## Pd6Cu2B (Fm-3m), on the lattice of Pd6Ag2B
MACE-MPA-0 (machine-learned potential) results
Voigt–Reuss–Hill shear modulus: 36.46 GPa
Hill-averaged Young's modulus: 97.11 GPa
elastic stiffness coefficient c11: 135.3 GPa
elastic stiffness coefficient c12: 76.65 GPa
elastic stiffness coefficient c44: 42.17 GPa
isotropic Poisson ratio (VRH): 0.332

## Mg₂SnSiN₄ (Aem2)
revTPSS results
remark: doubtful: it includes the strain energy of another functional's geometry
relative energy E_rel (reference: I4̄2m ordering): 17.58 meV/atom

## MgFeIrSn (F4̄3m)
DFT-PBEsol results
density of electronic states g(E) within roughly 0.2 eV on either side of the Fermi level: 0.948 states/eV per atom
mean carrier speed at the Fermi energy: 2.955 10⁵ m/s
spin polarization P close to the Fermi level: -45.09 %
largest single-site spin moment (m_max): 0.292 μB

## NbMoSi (Pnma)
PET-OMat-S (machine-learned potential) results
formation energy from the elements: -0.51 eV/atom

## Ca₃SiO (Imma), under biaxial strain of -1.5% in the (010) plane
DFT-PBEsol results
average volume per atom: 19.8 Å3/atom
measured: unstrained Ca3SiO (Pnma): volume 20.98 Å³/atom (diffraction)

## La₂NiSn (Pnma)
DFT-r2SCAN results
formation energy from the elements: -0.67 eV/atom

## Rb₂TiBr₄I₂ (C2/m)
DFT-HSE06 results
formation energy from the elements: -1.56 eV/atom

## Ti₂Au₂AlTl (P4̄m2)
DFT-PBEsol results
hole effective mass (harmonic mean over directions): 0.928 mₑ
Voigt–Reuss–Hill shear modulus: 46.81 GPa
Hill-averaged Young's modulus: 124.5 GPa
elastic stiffness coefficient c11: 194.2 GPa
elastic stiffness coefficient c12: 73.60 GPa

## Ba₃N (Cmme)
DFT-PBEsol results
remark: without LO-TO splitting
highest Γ-point phonon frequency: 409 cm-1

## tetragonal GdNbO₄
DFT-r2SCAN results
magnetic moment: 1.17 Bohr magnetons per atom

## Ga2AlB2As5 (R3m), R3m order with 10% unlike pairs
DFT-HSE06 results
formation energy from the elements: -0.16 eV/atom

## LaV₂Si₂C (P4/mmm)
DFT-PBEsol results
density of electronic states g(E) within roughly 0.2 eV on either side of the Fermi level: 0.607 states/eV per atom

## Ta2TiNb12 (I4/m), -2.25% uniaxial strain along [001]
DFT-PBEsol results
density of electronic states g(E) within roughly 0.4 eV on either side of the Fermi level: 1.395 states/eV per atom
total energy per atom referenced to zero strain: 4.583 meV/atom
stress along the uniaxial loading direction (positive for tension): -3.683 GPa

## WMoO6, sheet, +0.8% biaxial strain in its plane
LDA+SOC results
hole effective mass (harmonic mean over directions): 1.212 mₑ

## BaCrS2 (P4/nmm), spins 90° spiral
DFT-PBEsol results
magnetic moment: 0.00 Bohr magnetons per atom

## Cu7Si2 (P-3m1), at 12 GPa
DFT-PBEsol results
calculated bandgap energy: 0.00 eV

## InGaMgO₄ (R3m)
PBEsol+D3 results
elastic stiffness coefficient c33: 234.6 GPa
elastic stiffness coefficient c44: 63.50 GPa
isotropic Poisson ratio (VRH): 0.335
longitudinal sound velocity v_l (polycrystalline): 6.472 km/s
polycrystalline transverse sound velocity: 3.227 km/s
Θ_D (elastic): 474.1 K

## Cr₃Ru₇ (C2/m)
DFT-PBEsol results
formation energy from the elements: 0.12 eV/atom

## beta-Zn₂P₂O₇
DFT-PBEsol results
average volume per atom: 10.8 Å3/atom
measured: Zn2P2O7 (C2/c): volume 11.02 Å³/atom (350 K, diffraction)

## MnCoZn2 (P4/mmm)
DFT-r2SCAN results
density of electronic states g(E) within roughly 0.2 eV on either side of the Fermi level: 0.405 states/eV per atom
mean carrier speed at the Fermi energy: 5.417 10⁵ m/s
spin polarization P close to the Fermi level: -32.31 %
largest single-site spin moment (m_max): 3.648 μB
m_L (most magnetic element): 0.002 μB

## Nb5Co2 (I4/mmm)
DFT-PBEsol results
min. optical phonon freq. at Γ (imag. as negative): 53.31 cm-1

## Mn₄CuTe₈ (F4̄3m)
PET-OMat-S (machine-learned potential) results
formation energy from the elements: -0.23 eV/atom

## MnFeCo₂Ni₆ (P2₁/m)
DFT-PBEsol results
formation energy from the elements: -0.02 eV/atom

## 3R-TaS₂ (R3m), uniaxial strain ∥ [11̄00]: -0.5%
r²SCAN+D3(BJ) results
lattice constant a: 3.310 angstrom
lattice parameter c: 18.31 angstrom
theoretical density: 7.002 g/cm^3
average nearest-neighbor distance: 2.462 angstrom
shortest S–X distance (X in the first shell): 2.461 angstrom
longest S–neighbour distance in the first coordination sphere: 2.468 angstrom
measured: unstrained TaS2 (3R, R3m): a = 3.32, c = 17.9 Å; unstrained TaS2 (trigonal): density 7.1 g/cm³ (powder, pyknometric)